## Ti2Tl2AsPSe10 [Cm], free-standing 2D crystal, number of layers: 1
HSE06 results
calculated band gap: 1.7 eV

## GaRhHf(10-10) surface [P-62m], d_slab = 18.8 Å
PBE results
calculated band gap: 0.0 eV

## SbTaO4 [Pc]
HSE06@PBE results
calculated band gap: 3.4 eV
experiment: SbTaO4 (Pna21): band gap 3.7 eV (powder, diffuse reflectance)

## zinc-blende gallium monophosphide(110) surface, d_slab = 7.7 Å
HSE06@PBE results
calculated band gap: 1.9 eV
experiment: GaP (F-43m): band gap 2.25 eV (p-type)

## HgGa(001) surface [P2_13], d_slab = 8.6 Å
LDA results
calculated band gap: 0.0 eV

## InKTe2(101) surface [I4/mcm], d_slab = 11.4 Å
HSE06@PBE results
calculated band gap: 2.0 eV

## ScMgGe2(010) surface [Amm2], d_slab = 4.0 Å
PBEsol results
calculated band gap: 0.0 eV

## ZnCdSi2Bi4 [I-4]
r2SCAN+SOC results
calculated band gap: 0.0 eV